DFT results

With r2SCAN, we obtain for a sheet of ScGeBiTe₄ a cell length a of 4.269 Å, a mean NN distance of 2.963 Å and a thickness between the outermost atoms of 10.68 Å. Calculations on AlFe₃Mo₃Ge (Pm) (+2.4% biaxial strain in the (010) plane, other dimensions held) with SCAN yield a net magnetization of 0.89 Bohr magnetons per atom. Calculations on V₂ScN₂Br (P6̄m2) with PET-MAD-S 1.6 (machine-learned potential) yield an average volume per atom of 12.9 Å³ per atom. Calculations on VNbP₂ (Imm2) (-1.5% biaxial strain in the (001) plane) with PBE yield an average volume per atom of 14.5 Å³ per atom. With PBEsol, we obtain for NaMgAlO3 (C2/c) (remark: without LO-TO splitting) a highest optical phonon frequency at Γ of 889 cm⁻¹. Calculations on TiHfSn₂O₆ (Fm3̄m) with HSE06 yield a calculated bandgap of 2.71 eV. Calculations on Nb₃HfO₈ (Immm) with PBE yield a cell length a of 6.121 Å, a unit cell dimension b of 6.864 Å, a lattice parameter c of 6.963 Å, a density of 6.643 g/cm^3, a mean NN distance of 2.051 Å and a min. O–1NN distance of 2.022 Å. Calculations on NbTaK₂O₆ (Fm3̄m) with PBEsol yield an average volume per atom of 12.7 Å³ per atom. With PBE, we obtain for 2H-SiC (P6₃mc) (started as wurtzite) a calculated bandgap of 2.34 eV. In experiments on it, the band gap is 3.3 eV (2H, indirect). With PBE, we obtain for GaLiSTe (Aem2) (remark: doubtful) a direction-averaged hole mass mh (harmonic mean) of 0.807 m_e. With MACE-MPA-0 (machine-learned potential), we obtain for Rb2KVO8 (I-42m) (remark: without LO-TO splitting) a highest optical phonon frequency at Γ of 883 cm⁻¹. With PET-OMat-S (machine-learned potential), we obtain for Co₆MoTa (P4/mmm) an average volume per atom of 11.8 Å³ per atom. With r2SCAN, we obtain for InAlN2 (P-6m2) an average volume per atom of 12.6 Å³ per atom. Calculations on TiGeSiO₆ (P2) (-3% uniaxial strain along [010], other dimensions held) with PBEsol (remark: doubtful) yield a direction-averaged hole mass mh (harmonic mean) of 2.718 m_e. Calculations on rutile NbO₂ with PW91 (remark: doubtful: it includes the strain energy of another functional's geometry) yield a formation energy per atom of -2.63 eV per atom. Experimentally, it has a formation enthalpy of -797 kJ/mol (rutile type). With rev-vdW-DF2, we obtain for Ge₂OF₂ (C2/m) a direction-averaged hole mass mh (harmonic mean) of 0.893 m_e. With EAM (force field), we obtain for B2 WMo (Pm-3m) (-3% uniaxial strain along [111]) a strain energy per atom of 17.30 meV/atom and a uniaxial stress (+ tensile, − compressive) of -12.08 GPa. With PBE+D3(BJ), we obtain for In₄Se₃S (P3m1) (+0.75% biaxial strain in the (0001) plane) a calculated Eg (direct) of 0.346 eV. Calculations on DyY2MnC7 (Cmcm) with PBE yield a formation energy per atom of 0.03 eV per atom. With PBEsol, we obtain for GaPtMn (F4̄3m) (remark: not the ground state) a lowest zone-center optical phonon frequency (negative if imaginary) of 167.2 cm⁻¹. Calculations on HfW2TiO8 (Cmmm) (+0.5% uniaxial strain along [001]) with PBE yield an electronic DOS in a window of about ±0.4 eV centered on the Fermi energy of 0.421 states/eV per atom, a strain energy per atom of 0.304 meV/atom and a uniaxial stress (+ tensile, − compressive) of 1.635 GPa. With PBE, we obtain for MoNb (Cmmm) (+3% biaxial strain in the (100) plane) an average volume per atom of 17.5 Å³ per atom. With PBE, we obtain for MoZnSr₂O₆ (Fm3̄m) (-3% biaxial strain in the (110) plane, other dimensions held) (remark: doubtful) an electron effective mass m* of 1.57 m_e. Calculations on Ag₁₃Mg₃ (P4mm) with PET-OMAD-S (machine-learned potential) yield an average volume per atom of 16.8 Å³ per atom. With optB88-vdW, we obtain for 2H-WSe₂ an elastic stiffness c33 of 45.32 GPa, an elastic stiffness c44 of 12.77 GPa and a Poisson's ratio (Hill) of 0.221. Experiment gives WSe2 (2H, P63/mmc) a C33 of 52.1 GPa (few layers, 300 K, Raman spectroscopy with linear chain analysis) and a C44 of 18.6 GPa (few layers, 300 K, Raman spectroscopy with linear chain analysis). With vdW-DF-cx, we obtain for CdRbSb (P4/nmm) a formation energy per atom of -0.46 eV per atom. With PBEsol, we obtain for TiSnSi₂O₈ (I4̄m2) an incompressibility of 221 GPa. Calculations on HfSiC₂ (P6₃mc) with LDA (remark: doubtful: it includes the strain energy of another functional's geometry) yield a formation energy per atom of 0.00 eV per atom. Calculations on GeSe (P6₃mc) (at 2 GPa) with HSE06@PBE yield a calculated bandgap of 0.92 eV. Experiment gives GeSe (Pnma) at ambient pressure a band gap of 1.08 eV (indirect). With PBEsol, we obtain for Ga₂ZnS₄ (Aem2) an average volume per atom of 20.6 Å³ per atom. With r²SCANh, we obtain for AlScGaInO₆ (Cm) (+3% uniaxial strain along [010]) a calculated Eg (direct) of 3.901 eV. With GFN1-xTB (tight binding), we obtain for AgW₃S₃ (P6₃/m) an incompressibility of 104 GPa.